Formula & Space group & Case & Theory & Calculated bandgap energy [eV] & measured \\
\hline
LaCu3P2 & P-3m1 & - & vdW-DF & 0.00 & - \\
C12H16NiO2Te8 & #2 & - & HISS & 0.00 & - \\
Mg2Ti2Ir2InAl & #115 & (001)-plane biaxial strain: +1% & evGW0@r2SCAN & 1.28 & - \\
Ni4CuAgIn6 & #10 & - & r2SCAN meta-GGA & 0.00 & - \\
LaGaSn & P6/mmm & - & DFT-LDA & 0.00 & - \\
ZrAu4 & #87 & (001)-plane biaxial strain: +1% & HSE06 hybrid DFT & 0.00 & - \\
C3H5N9 & #2 & (001)-plane biaxial strain: -1% & HISS & 5.19 & - \\
GaBPAs & #160 & +2.4% biaxial strain parallel to (0001), zero out-of-plane strain & evGW0@r2SCAN & 1.69 & - \\
Pt2GeSi & #129 & - & HSE06 hybrid DFT & 0.00 & - \\
Ga2O3 & #62 & +2.25% [100] uniaxial strain & TPSSh & 2.57 & unstrained Ga2O3 (beta, monoclinic, C2/m): band gap 4.71 eV (single crystal, optical transmission) \\
C16H8F6O6S2 & #2 & at a pressure of 1 GPa & DFT-LDA & 1.85 & - \\
PuSi2 & #65 & - & r2SCAN meta-GGA & 0.00 & - \\
α-B2O3 & #152 & P3121 before optimization & DFT (PBEsol) & 6.34 & band gap 9.0 eV (α, hexagonal) \\
Ir2Co2RhAl5 & #12 & - & r2SCAN meta-GGA & 0.00 & - \\
Pd6AlSb & Amm2 & - & optB88-vdW & 0.00 & - \\
Zn2SnGeN4 & #31 & +2.25% biaxial strain parallel to (010), zero out-of-plane strain & HSE06 hybrid DFT & 1.76 & - \\